Computed values

- HfGe₂ (space group Cmcm), (001) biaxial strain, ε = -1.5%: DFT-r2SCAN lattice constant a 3.727 Å, lattice constant b 14.81 Å, lattice constant c 3.792 Å, density 10.28 g/cm³, mean distance to the nearest neighbour 2.663 Å, shortest distance from Hf to its first shell of neighbours 2.746 Å [measured: HfGe2 (Cmcm): a = 3.793 Å (polycrystal, powder X-ray diffraction, on the paper's own axes)]
- CsKHgTe (space group F-43m): DFT-HSE06 lattice constant a 8.764 Å, density 4.936 g/cm³, mean distance to the nearest neighbour 3.795 Å
- pyrargyrite (Ag₃SbS₃): DFT-HSE06 lattice constant a 10.98 Å, lattice constant c 9.547 Å, density 5.412 g/cm³, mean distance to the nearest neighbour 2.452 Å [measured: a = 11.047, c = 8.719 Å (pyrargyrite), density 5.85 g/cm³]
- LaSe2 (space group C2/m): DFT-r2SCAN lattice constant a 8.395 Å, lattice constant b 5.394 Å, lattice constant c 7.998 Å, density 5.517 g/cm³, mean distance to the nearest neighbour 2.821 Å, β of the conventional cell 99.34 °
- TaGaO₄ (space group Cmmm): DFT-PBEsol lattice constant a 6.487 Å, lattice constant b 6.697 Å, lattice constant c 3.022 Å, density 7.961 g/cm³, mean distance to the nearest neighbour 1.979 Å
- Al₂Ca₃Te₆ (space group R3), (0001) biaxial strain, ε = -1%: DFT-PBEsol lattice constant a 8.502 Å, lattice constant c 19.00 Å, density 3.937 g/cm³, mean distance to the nearest neighbour 2.726 Å, shortest distance from Al to its first shell of neighbours 2.571 Å, longest distance from Al to its first shell of neighbours 2.707 Å
- TlSbF₆ (space group R-3m): DFT-r2SCAN lattice constant a 7.754 Å, lattice constant c 7.717 Å, density 5.457 g/cm³, mean distance to the nearest neighbour 2.028 Å, longest distance from Tl to its first shell of neighbours 3.138 Å
- InSc₂N₃ (space group I4/mmm), under 10 GPa pressure: DFT-r2SCAN lattice constant a 3.176 Å, lattice constant c 13.54 Å, density 6.002 g/cm³, mean distance to the nearest neighbour 2.207 Å, shortest distance from N to its first shell of neighbours 2.188 Å, longest distance from N to its first shell of neighbours 2.313 Å